{"compound": "YVO3", "space_group": "Pm-3m", "method": "PBEsol", "cell volume per atom [Å^3/atom]": 10.7, "experiment": "YVO3 (Pnma): volume = 11.14 Å³/atom (diffraction)"}